DFT results

Crystal; Symmetry; Functional; Volume [Å³ per atom]; measured
rhombohedral GeSb2Se4; R3m; optB88-vdW; 27.8; -
cubic BiPt4La4Sb3; P-43m; DFT (r2SCAN); 26.9; -
cubic Bi3YSe4; Pm-3m; DFT (PBEsol); 27.2; -
orthorhombic Cu4ZnCa; Cmmm; DFT (PBEsol); 15.0; -
α-SnO; P4/nmm; vdW-DF-C09; 17.7; volume = 18.13 Å³/atom (296 K, diffraction)
orthorhombic SnPbCl4; Pmn21; DFT (PBE); 28.8; -
triclinic MgH2WO5; P-1; DFT (PBE); 12.4; -
trigonal V2ZrCN2; P3m1; DFT (r2SCAN); 9.9; -
orthorhombic TiSi; Cmmm; DFT (r2SCAN); 14.4; -
rhombohedral ordered Ga0.6Al0.4P0.8As0.2; R3m; SevenNet-l3i5 (machine-learned potential); 21.3; -
trigonal W2MoTaCN3; P3m1; PET-OMat-S (machine-learned potential); 10.5; -
δ-AuSn; P63/mmc; PET-OMAD-S (machine-learned potential); 22.5; volume = 22.35 Å³/atom (diffraction)
hexagonal Fe2P; P-62m; DFT (PBE); 11.1; volume = 11.46 Å³/atom (295 K, diffraction)
tetragonal ordered InAs0.5P0.5; P-4m2; DFT (r2SCAN); 27.1; -
rhombohedral In2PBi; R3m; DFT (PBEsol); 31.0; -
Ta2WN3; P-62m; DFT (PBEsol); 11.1; -
tetragonal AlKF4; I-4m2; DFT (PBE); 16.6; AlKF4 (P4/mbm): volume = 13.04 Å³/atom (diffraction)
orthorhombic Mg2SiO4; Pbam; rigid-ion Morse (force field); 9.4; Mg2SiO4 (Pnma): volume = 10.37 Å³/atom (295 K, diffraction)
trigonal Zn3SSeTe; P3m1; Stillinger-Weber (force field); 23.9; -
wurtzite AlN; -; PET-OMAD-S (machine-learned potential); 10.5; volume = 10.43 Å³/atom (diffraction)
tetragonal ordered TaNSe0.5S0.5; P4mm; DFT (PBE); 13.4; -
hexagonal ordered Ba0.5Sr0.5TiTe3; P-6m2; MACE-MPA-0 (machine-learned potential); 31.2; -
Ta; Im-3m; vdW-DF-cx; 17.8; volume = 18.06 Å³/atom (diffraction)
hexagonal CdAu; P-6m2; DFT (PBEsol); 18.3; CdAu (Pm-3m): volume = 18.30 Å³/atom (diffraction)
In2AlBP4; Cm; PET-OMat-S (machine-learned potential); 20.8; -
monoclinic MoNbS3; P21/m; PET-OMat-S (machine-learned potential); 17.5; -
BaSrTe2; P4/mmm; DFT (PBE); 41.2; -
orthorhombic ordered Zr0.5Ti0.5N; Pmmn; DFT (PBE); 10.9; -
rhombohedral GaInNAs; R3m; DFT (r2SCAN); 18.9; -
bcc W; -; DFT (r2SCAN); 15.9; volume = 15.85 Å³/atom (diffraction)
orthorhombic ordered W0.5Mo0.5Ge0.5Si1.5; Amm2; DFT (r2SCAN); 13.8; -
monoclinic Ge3Sb2S3Te3; Cm; DFT (PBEsol); 25.9; -